DFT results

CuCdPI (space group Pmm2), at 1 GPa
functional: PET-OMat-S (machine-learned potential)
atomic volume: 26 Å³/atom

InMn2Ni4Sb (space group R-3m), ε_biax = +1% in the (0001) plane
functional: PET-OMat-S (machine-learned potential)
atomic volume: 14 Å³/atom

wurtzite MgTe (space group P6_3mc)
functional: PBEsol
atomic volume: 33 Å³/atom
measured: volume 32.42 Å³/atom (diffraction)

O6SnSr2Ti (space group Fm-3m), ε_biax = -0.5% in the (110) plane
functional: PBE
atomic volume: 13 Å³/atom

GeSb2Te4 (space group I-4m2), at a pressure of 1 GPa
functional: PBE
atomic volume: 31 Å³/atom

Nb2O9Pb3Zr (space group Pm)
functional: MACE-MPA-0 (machine-learned potential)
atomic volume: 15 Å³/atom

InO6ScY2 (space group R3)
functional: PBE
atomic volume: 14 Å³/atom

Al5As4P (space group R3m)
functional: PBE
atomic volume: 23 Å³/atom

monoclinic O2Zr (space group P2_1/c), ε_biax = -1.5% in the (010) plane
functional: PBE
atomic volume: 12 Å³/atom
measured: unstrained O2Zr (P21/c): volume 11.72 Å³/atom (diffraction)

In2PAs (space group P-4m2)
functional: LDA
atomic volume: 26 Å³/atom

In3LiMn6Sb3 (space group P-6m2)
functional: SevenNet-0 (machine-learned potential)
atomic volume: 18 Å³/atom

CoRu2Ni (space group P3m1)
functional: PBEsol
atomic volume: 12 Å³/atom

Co4Fe3 (space group R-3m)
functional: PET-OMat-S (machine-learned potential)
atomic volume: 11 Å³/atom

O8Si3W (space group C2)
functional: PBE
atomic volume: 17 Å³/atom

GePb4Sn3 (space group Cm)
functional: PBEsol
atomic volume: 36 Å³/atom

Pb3SSe2 (space group C2/m)
functional: r2SCAN+rVV10
atomic volume: 28 Å³/atom

AuClTe2 (space group Cmcm), at a pressure of 1.5 GPa
functional: LDA
atomic volume: 24 Å³/atom
measured: AuClTe2 (Cmcm) at ambient pressure: volume 26.16 Å³/atom (diffraction)

B5N6Sc (space group P-6m2)
functional: PBE+D3(BJ)
atomic volume: 10 Å³/atom

V4CN3 (space group Pm-3m), -3.6% uniaxial strain along [001]
functional: PET-OMat-S (machine-learned potential)
atomic volume: 9 Å³/atom

Ge2HfSiN4O2 (space group P1), +1% uniaxial strain along [010]
functional: PET-OMAD-S (machine-learned potential)
atomic volume: 15 Å³/atom

GeSiO4 (space group P21), at 3 GPa
functional: rigid-ion Morse (force field)
atomic volume: 13 Å³/atom

C2SiTi (space group Cm), ε_biax = -1.6% in the (001) plane
functional: PBE
atomic volume: 12 Å³/atom

C2GePb2 (space group R3m), at a pressure of 3 GPa
functional: rVV10
atomic volume: 21 Å³/atom

F2LuO2Y (space group R3m)
functional: SevenNet-0 (machine-learned potential)
atomic volume: 13 Å³/atom

O8Si3Ti (space group I-42d), I212121 atomic arrangement
functional: rigid-ion Morse (force field)
atomic volume: 18 Å³/atom

ferberite (FeO4W), -0.8% [001] uniaxial strain
functional: PET-OMat-S (machine-learned potential)
atomic volume: 12 Å³/atom
measured: unstrained FeO4W (P2/c): volume 11.66 Å³/atom (diffraction)

Hg2STe (space group P3m1), -1% [0001] uniaxial strain
functional: Stillinger-Weber (force field)
atomic volume: 29 Å³/atom

Al2LiNaO4 (space group Pc), ε_biax = +2% in the (100) plane
functional: PBE
atomic volume: 12 Å³/atom

CaHf2O6Sr (space group Pmm2)
functional: MACE-MPA-0 (machine-learned potential)
atomic volume: 14 Å³/atom

cubic perovskite LaO3Ti, ε_biax = +2.4% in the (001) plane
functional: WC
atomic volume: 12 Å³/atom
measured: unstrained LaO3Ti (Pm-3m): volume 12.05 Å³/atom (diffraction)

WRu (space group Fd-3m)
functional: PBE
atomic volume: 15 Å³/atom

β-Sn (space group I41/amd)
functional: LDA
atomic volume: 26 Å³/atom
measured: volume 27.06 Å³/atom (298 K, diffraction)